DFT results

tetragonal FePtNi (I4mm) (under biaxial strain of +1.6% in the (110) plane) was studied in r²SCAN, where its lattice constant a equals 2.684 Å, its lattice constant c equals 10.78 Å, its density equals 13.25 g/cm³, its mean distance to the nearest neighbour equals 2.536 Å, its shortest distance from Fe to its first shell of neighbours equals 2.483 Å and its longest distance from Fe to its first shell of neighbours equals 2.692 Å.
Within r²SCAN, 2H-ScCuO2 (P63/mmc) is found to have a lattice constant a of 3.225 Å, a lattice constant c of 11.39 Å, a density of 4.546 g/cm³, a mean distance to the nearest neighbour of 1.902 Å, a shortest distance from Sc to its first shell of neighbours of 2.123 Å and a longest distance from Sc to its first shell of neighbours of 2.123 Å. In the lab, it shows a = 3.223, c = 11.413 Å (delafossite, 2H).
Within r²SCAN, orthorhombic TaIr5 (Cmmm) (under biaxial strain of +1.5% in the (001) plane) is found to have a lattice constant a of 3.941 Å, a lattice constant b of 11.82 Å, a lattice constant c of 3.843 Å, a density of 21.18 g/cm³, a mean distance to the nearest neighbour of 2.729 Å and a shortest distance from Ta to its first shell of neighbours of 2.745 Å.
Within GGA-PBEsol, cubic LaYRu4 (F-43m) is found to have a lattice constant a of 7.535 Å, a density of 9.816 g/cm³ and a mean distance to the nearest neighbour of 2.813 Å.
Within r²SCAN, orthorhombic TiGaSi (Cmcm) is found to have a lattice constant a of 3.646 Å, a lattice constant b of 13.60 Å, a lattice constant c of 3.617 Å, a density of 5.395 g/cm³ and a mean distance to the nearest neighbour of 2.545 Å.
Within r²SCAN, tetragonal KAgC2 (P4/mmm) is found to have a lattice constant a of 4.252 Å, a lattice constant c of 5.297 Å, a density of 2.965 g/cm³ and a mean distance to the nearest neighbour of 1.894 Å.
Within r²SCAN, AlBN2 (P-4m2) (at 2.5 GPa) is found to have a lattice constant a of 2.792 Å, a lattice constant c of 4.102 Å, a density of 3.417 g/cm³, a mean distance to the nearest neighbour of 1.690 Å, a shortest distance from B to its first shell of neighbours of 1.644 Å and a longest distance from B to its first shell of neighbours of 1.644 Å.
rhombohedral TeSeO6 (R-3) was studied in r²SCAN, where its lattice constant a equals 4.786 Å, its lattice constant c equals 12.64 Å, its density equals 6.013 g/cm³ and its mean distance to the nearest neighbour equals 1.813 Å.
Within r²SCAN, monoclinic AlNbO4 (C2/m) is found to have a lattice constant a of 12.13 Å, a lattice constant b of 3.767 Å, a lattice constant c of 6.482 Å, a density of 4.329 g/cm³, a mean distance to the nearest neighbour of 1.859 Å and a β of the conventional cell of 107.8 °. Experimentally, it has a = 12.156, b = 3.735, c = 6.489 Å (X-ray powder diffraction, on the paper's own axes).
Within r2SCAN+D3(BJ), rhombohedral HfS2 (R-3m) is found to have a lattice constant a of 3.633 Å, a lattice constant c of 18.00 Å, a density of 5.877 g/cm³ and a mean distance to the nearest neighbour of 2.541 Å. Experimentally, HfS2 (hexagonal, P-3m1) has a density of 6.03 g/cm³ (theoretical density).
Within r2SCAN+D3(BJ), CuAlTe2 (Pm) (at 0.5 GPa) is found to have a lattice constant a of 4.072 Å, a lattice constant b of 4.067 Å, a lattice constant c of 6.186 Å, a density of 5.604 g/cm³, a mean distance to the nearest neighbour of 2.632 Å and a shortest distance from Al to its first shell of neighbours of 2.635 Å. Experimentally, CuAlTe2 (chalcopyrite, I-42d) at ambient pressure has a density of 5.5 g/cm³.
dehydroxylated pyrophyllite (Al2Si4O11) was studied in rVV10, where its lattice constant a equals 5.230 Å, its lattice constant b equals 5.236 Å, its lattice constant c equals 9.475 Å, its density equals 2.537 g/cm³ and its mean distance to the nearest neighbour equals 1.645 Å. When Al2Si4O11 (P-1) is measured, a = 5.191 Å (powder X-ray diffraction, on the paper's own axes).
Within r²SCAN, orthorhombic FeAl (Imma) (under biaxial strain of +2% in the (001) plane) is found to have a lattice constant a of 3.197 Å, a lattice constant b of 4.092 Å, a lattice constant c of 8.001 Å, a density of 5.256 g/cm³, a mean distance to the nearest neighbour of 2.489 Å and a shortest distance from Fe to its first shell of neighbours of 2.405 Å. Measurements on unstrained FeAl (Pm-3m) find a density of 5.6 g/cm³.
Within r²SCAN, monoclinic TaAu5 (P2/m) is found to have a lattice constant a of 4.409 Å, a lattice constant b of 3.962 Å, a lattice constant c of 6.420 Å, a density of 18.37 g/cm³, a mean distance to the nearest neighbour of 2.788 Å and a mean distance from Ta to its 12 nearest neighbours of 2.901 Å.
Within r²SCAN, anti-CdI2-type Ta2C is found to have a lattice constant a of 3.112 Å, a lattice constant c of 4.941 Å, a density of 14.99 g/cm³, a mean distance to the nearest neighbour of 2.189 Å and a mean distance from Ta to its 3 nearest neighbours of 2.189 Å. Experiment gives it a = 3.091 Å (α, hexagonal) and a density of 15.05 g/cm³ (Mo2C type, x-ray).
rhombohedral Bi2Se3 (R-3m) was studied in r2SCAN+D3(BJ), where its lattice constant a equals 4.142 Å, its lattice constant c equals 29.27 Å, its density equals 7.500 g/cm³, its mean distance to the nearest neighbour equals 2.896 Å, its shortest distance from Bi to its first shell of neighbours equals 2.851 Å and its longest distance from Bi to its first shell of neighbours equals 3.075 Å. In the lab, it shows a = 4.14 Å and a density of 7.7 g/cm³ (293 K).
Within GGA-PBEsol, La3FeSb (P4mm) is found to have a lattice constant a of 5.179 Å, a lattice constant c of 5.105 Å and a density of 7.206 g/cm³.
trigonal Ta2WSiC4 (P3m1) (under biaxial strain of -1.6% in the (0001) plane) was studied in r²SCAN, where its lattice constant a equals 3.199 Å, its lattice constant c equals 11.37 Å, its density equals 10.25 g/cm³, its mean distance to the nearest neighbour equals 1.970 Å, its shortest distance from C to its first shell of neighbours equals 1.901 Å and its longest distance from C to its first shell of neighbours equals 2.164 Å.
cubic PtGaGe (F-43m) was studied in r²SCAN, where its lattice constant a equals 5.966 Å, its density equals 10.55 g/cm³, its mean distance to the nearest neighbour equals 2.583 Å and its mean distance from Ga to its 4 nearest neighbours equals 2.583 Å.
NaCaLaF6 (P3) was studied in r²SCAN, where its lattice constant a equals 6.056 Å, its lattice constant c equals 3.758 Å, its density equals 4.396 g/cm³ and its mean distance to the nearest neighbour equals 2.336 Å.
cubic GaSb was studied in r²SCAN, where its lattice constant a equals 6.134 Å, its density equals 5.510 g/cm³, its mean distance to the nearest neighbour equals 2.656 Å and its mean distance from Sb to its 4 nearest neighbours equals 2.656 Å. In experiments on it, a = 6.12 Å (zincblende, 293 K) and the density is 5.6137 g/cm³ (single crystal, 298 K).
orthorhombic Zr2Co2Ag (Immm) (under biaxial strain of +1.5% in the (001) plane) was studied in r²SCAN, where its lattice constant a equals 4.326 Å, its lattice constant b equals 5.357 Å, its lattice constant c equals 7.248 Å, its density equals 8.072 g/cm³, its mean distance to the nearest neighbour equals 2.459 Å and its shortest distance from Ag to its first shell of neighbours equals 2.680 Å.
Within r²SCAN, tetragonal SrTiN2 (P4/nmm) is found to have a lattice constant a of 3.884 Å, a lattice constant c of 7.719 Å, a density of 4.663 g/cm³ and a mean distance to the nearest neighbour of 2.081 Å. When it is measured, a = 3.88, c = 7.699 Å (powder X-ray diffraction).
rhombohedral CdO (R3m) (-1% uniaxial strain parallel to [0001]) was studied in r²SCAN, where its lattice constant a equals 3.631 Å, its lattice constant c equals 25.63 Å, its density equals 6.558 g/cm³, its mean distance to the nearest neighbour equals 2.191 Å, its shortest distance from Cd to its first shell of neighbours equals 2.190 Å and its longest distance from Cd to its first shell of neighbours equals 2.217 Å. As measured, unstrained CdO (rock-salt, Fm-3m) has a density of 8.15 g/cm³.
trigonal Sn2Si3C4Ge (P3m1) (+0.5% uniaxial strain parallel to [11-20]) was studied in r²SCAN, where its lattice constant a equals 3.420 Å, its lattice constant c equals 14.32 Å, its density equals 5.050 g/cm³, its mean distance to the nearest neighbour equals 2.025 Å, its shortest distance from Ge to its first shell of neighbours equals 2.262 Å and its longest distance from Ge to its first shell of neighbours equals 2.366 Å.
Within r²SCAN, rhombohedral NaYIn2I6 (R3) is found to have a lattice constant a of 8.428 Å, a lattice constant c of 21.07 Å, a density of 4.239 g/cm³ and a mean distance to the nearest neighbour of 3.134 Å.
Within r²SCAN, tetragonal BaFe2C2 (I4/mmm) (under biaxial strain of +1.5% in the (001) plane) is found to have a lattice constant a of 3.555 Å, a lattice constant c of 11.12 Å, a density of 6.448 g/cm³, a mean distance to the nearest neighbour of 2.183 Å, a shortest distance from Fe to its first shell of neighbours of 1.915 Å and a longest distance from Fe to its first shell of neighbours of 1.915 Å.
trigonal Ga4Al2As5Sb (P3m1) was studied in r²SCAN, where its lattice constant a equals 4.055 Å, its lattice constant c equals 20.10 Å, its density equals 4.811 g/cm³ and its mean distance to the nearest neighbour equals 2.476 Å.
SnBrI3 (P21) (at 1 GPa) was studied in rVV10, where its lattice constant a equals 6.933 Å, its lattice constant b equals 6.854 Å, its lattice constant c equals 8.288 Å, its density equals 4.886 g/cm³, its mean distance to the nearest neighbour equals 2.649 Å and its shortest distance from Br to its first shell of neighbours equals 2.524 Å.
orthorhombic InNbO4 (Pnc2) (under biaxial strain of +2.4% in the (001) plane) was studied in r²SCAN, where its lattice constant a equals 5.325 Å, its lattice constant b equals 4.947 Å, its lattice constant c equals 5.669 Å, its density equals 6.043 g/cm³, its mean distance to the nearest neighbour equals 1.956 Å and its shortest distance from O to its first shell of neighbours equals 1.884 Å.
Within GGA-PBEsol, orthorhombic ordered InTe0.5S0.5 (Pmn21) (+2.4% uniaxial strain parallel to [001]) is found to have a lattice constant a of 4.193 Å, a lattice constant b of 4.569 Å, a lattice constant c of 11.40 Å, a density of 5.918 g/cm³, a mean distance to the nearest neighbour of 2.651 Å and a shortest distance from In to its first shell of neighbours of 2.570 Å.
Within r²SCAN, TaAl (I41/amd) is found to have a lattice constant a of 3.930 Å, a lattice constant c of 8.624 Å, a density of 10.37 g/cm³ and a mean distance to the nearest neighbour of 2.779 Å.